Benchmark for alpha-BeCl2 (Ibam)

Volume: calculated: r²SCAN 23.71 Å³/atom; r2SCAN+D3(BJ) 21.59 Å³/atom; PBE0 29.19 Å³/atom; r2SCANh 23.71 Å³/atom; revPBE+D3 21.53 Å³/atom; rVV10 21.57 Å³/atom; PET-OMAD-S+D3(BJ) (machine-learned potential) 20.73 Å³/atom; HSE 29.18 Å³/atom; LDA 20.12 Å³/atom; PET-OMat (a learned potential that was trained on PBE), at its own relaxed structure and not DFT's 28.21 Å³/atom; optB88-vdW 21.7 Å³/atom; HSEsol 25.67 Å³/atom; GGA-PBEsol 25.89 Å³/atom; GGA-PBE 29.77 Å³/atom | experiment: 22.58 Å³/atom (diffraction)
Density: calculated: PBE+D3(BJ) 2.002 g/cm³; optB86b-vdW 2.03 g/cm³; r2SCAN0 1.86 g/cm³; r²SCAN 1.87 g/cm³; HSE06+D3 2.04 g/cm³; r2SCAN+D3(BJ) 2.049 g/cm³; r2SCAN+rVV10 2.04 g/cm³; r2SCAN+D3 2.02 g/cm³ | experiment: 1.9 g/cm³ (orthorhombic); 1.899 g/cm³ (orthorhombic, 298 K); 1.89 g/cm³ (α' (metastable, orthorhombic body-centred, SiS2 type), X-ray)
Formation energy: calculated: r²SCAN -1.642 eV/atom; MS2 -1.546 eV/atom; GGA-PBE -1.476 eV/atom; GGA-PBEsol -1.483 eV/atom; HSEsol -1.572 eV/atom; rev-vdW-DF2 -1.582 eV/atom; r2SCAN-L -1.569 eV/atom; RPA, on the r2SCAN+rVV10 structure -1.67 eV/atom; LDA -1.605 eV/atom; r2SCAN+D3 -1.662 eV/atom; PBE0 -1.558 eV/atom; HSE -1.56 eV/atom; vdW-DF3-opt2 -1.602 eV/atom; PBE+D3(BJ) -1.48 eV/atom | experiment: -494 kJ/mol, or -1.71 eV/atom (formation enthalpy, SiS2 type); -490.8 kJ/mol, or -1.696 eV/atom (formation enthalpy, orthorhombic, 298 K)